Within SevenNet-l3i5 (machine-learned potential), InGaNAs in R3m (+2% uniaxial deformation along [0001]) is found to have a volume of 19.8 Å³ per atom. Within vdW-DF-cx, ordered Ge0.25Si0.75O2 in Pmmm is found to have a volume of 8.4 Å³ per atom. ordered Ge0.7Si0.3 in Imm2 was studied in GFN1-xTB (tight binding), where its volume equals 23.6 Å³ per atom. strontium stannate in Imma was studied in rigid-ion Morse (force field), where its volume equals 13.4 Å³ per atom. In the lab, SrSnO3 (Pnma) shows a volume of 13.13 Å³/atom (diffraction). Within PET-OMat-S (machine-learned potential), Ti2ZrCN2 in P3m1 (-2% uniaxial strain along [1-100]) is found to have a volume of 10.6 Å³ per atom. hcp tin was studied in rev-vdW-DF2, where its volume equals 29.3 Å³ per atom. In the lab, Sn (I41/amd) shows a volume of 27.06 Å³/atom (298 K, diffraction). ordered W0.875Mo0.125 in Pm-3 was studied in PBEsol, where its volume equals 15.9 Å³ per atom. ZnMnTe2 in Pmmm (+1.5% biaxial strain parallel to (010)) was studied in SevenNet-l3i5 (machine-learned potential), where its volume equals 24.2 Å³ per atom. Within PBEsol, calcium ferrite in Cmcm (-1% uniaxial deformation along [001]) is found to have a volume of 10.1 Å³ per atom. YAg5 in P6/mmm was studied in MACE-MPA-0 (machine-learned potential), where its volume equals 20.9 Å³ per atom. ScNi2Si2 in I4/mmm was studied in PBEsol, where its volume equals 13.6 Å³ per atom. AuAg3In2 in P-6m2 (at 4 GPa) was studied in PET-OMAD-S (machine-learned potential), where its volume equals 17.8 Å³ per atom. lanthanum tantalate in P-4m2 (at 4 GPa) was studied in PBE, where its volume equals 12.5 Å³ per atom. Experimentally, LaTaO4 (Cmc21) at ambient pressure has a volume of 13.70 Å³/atom (diffraction). lead metastannate in P4mm was studied in rev-vdW-DF2, where its volume equals 14.0 Å³ per atom. In the lab, PbSnO3 (Fd-3m) shows a volume of 15.39 Å³/atom (diffraction). VP2O7 in P2_1/c (-1.6% biaxial strain parallel to (001)) was studied in PBEsol, where its volume equals 12.7 Å³ per atom. Experiment gives unstrained VP2O7 (P21) a volume of 12.38 Å³/atom (diffraction). MoCrB4 in P6/mmm (+1.5% uniaxial deformation along [1-100]) was studied in PBE, where its volume equals 8.4 Å³ per atom.